DFT results

MoIr3 (P63/mmc), -0.75% biaxial strain in the (0001) plane by r2SCAN-L => volume per atom 14.5 A^3/atom; vs experimental value: unstrained MoIr3 (P63/mmc): volume = 14.29 Å³/atom (diffraction)
tetragonal ordered Cd0.2Zn0.8S0.2Te0.8 (I-4, No. 82) by r2SCAN => volume per atom 27.6 A^3/atom
HfAl2 (P6/mmm) by vdW-DF3-opt2 => volume per atom 17.4 A^3/atom
cubic ScRhCu4 (F-43m, No. 216) by r2SCAN => volume per atom 13.2 A^3/atom
cubic NbOsP (F-43m, No. 216) by HSE12 => volume per atom 16.5 A^3/atom
3R-tantalum disulfide (R3m, No. 160) by optB88-vdW => volume per atom 19.5 A^3/atom; vs experimental value: TaS2 (Fmm2): volume = 35.06 Å³/atom (diffraction)
orthorhombic W2VSi2Ge (Cmmm, No. 65) by r2SCAN => volume per atom 14.2 A^3/atom
AuGeBi (P3m1) by PET-OMat-S (machine-learned potential) (remark: doubtful: it relaxed to a cell whose proportions differ from the given one's by over 8%) => volume per atom 24.4 A^3/atom
hexagonal Mg4IrPtSi2 (P-6m2, No. 187) by PET-OMat-S (machine-learned potential) => volume per atom 17.1 A^3/atom
L12 TiPd3, (001) plane strained biaxially by +2% by rVV10 => volume per atom 15.7 A^3/atom; vs experimental value: unstrained TiPd3 (Pm-3m): volume = 13.94 Å³/atom (diffraction)
cubic TiRhAs (F-43m, No. 216) by SOGGA11 => volume per atom 17.1 A^3/atom; vs experimental value: TiRhAs (Pnma): volume = 14.88 Å³/atom (diffraction)
orthorhombic TaRh2B4 (Immm, No. 71), ε_[001] = -1.5%, uniaxial by r2SCAN+D3(BJ)+SOC => volume per atom 9.3 A^3/atom
Ba2ZnAsSb (P21/m) by rev-vdW-DF2 => volume per atom 35.7 A^3/atom
tetragonal Cd2SnPbBi4 (I-4, No. 82) by HSE06 => volume per atom 38.9 A^3/atom
monoclinic Al3Tl2P3S3 (Pm, No. 6) by optB88-vdW => volume per atom 24.1 A^3/atom
trigonal Pb3Ge2Sn (P3m1, No. 156) by r2SCAN => volume per atom 34.1 A^3/atom
orthorhombic copper germanium sulfide (Imm2, No. 44), ε_[010] = -0.75%, uniaxial by vdW-DF-cx => volume per atom 18.5 A^3/atom
Nb2Ti2GeSi (P4mm) by r2SCAN => volume per atom 16.0 A^3/atom
tetragonal Nb3W4Mo (P4/mmm, No. 123) by r2SCAN+SOC => volume per atom 16.5 A^3/atom
tetragonal ordered Sr0.25Ca0.75S (P4/mmm, No. 123) by PET-OMat-S (machine-learned potential) => volume per atom 24.6 A^3/atom
trigonal CaPd2AgZn2 (P-3m1, No. 164) by PBEsol => volume per atom 17.7 A^3/atom
orthorhombic gallium (Cmcm, No. 63) by r2SCAN => volume per atom 18.2 A^3/atom; vs experimental value: volume = 18.68 Å³/atom (257 K, diffraction)
orthorhombic WMoIrPt (Pmmm, No. 47) by r2SCAN+SOC => volume per atom 15.0 A^3/atom
rhombohedral CuCNTe (R3m, No. 160) by PET-OMAD-S (machine-learned potential) => volume per atom 22.9 A^3/atom
tetragonal ordered Ga0.8Al0.2N (I-4m2, No. 119) by PET-OMat-S+D3(BJ) (machine-learned potential) => volume per atom 11.3 A^3/atom
RhSbSe (P213), at 10 GPa by HSE06 => volume per atom 18.4 A^3/atom
orthorhombic BeHgCdTe3 (Imm2, No. 44) by r2SCAN => volume per atom 30.7 A^3/atom
WNbRuCu (P2/m) by MACE-MPA-0 (machine-learned potential) => volume per atom 15.0 A^3/atom
tetragonal BeAgAuGeO4 (I-4, No. 82) by SevenNet-0 (machine-learned potential) => volume per atom 12.4 A^3/atom
PtN2O2 (R-3m), +4.5% biaxial strain in the (0001) plane by HSE06+D3 => volume per atom 14.6 A^3/atom
scheelite-type CaMoO4 (I41/a), -1% uniaxial strain along [001] by MACE-MPA-0 (machine-learned potential) => volume per atom 13.7 A^3/atom; vs experimental value: unstrained CaMoO4 (I41/a): volume = 12.98 Å³/atom (diffraction)
rhombohedral Al3B2P3As2 (R3m, No. 160), (0001) plane strained biaxially by -0.75% by r2SCAN => volume per atom 17.6 A^3/atom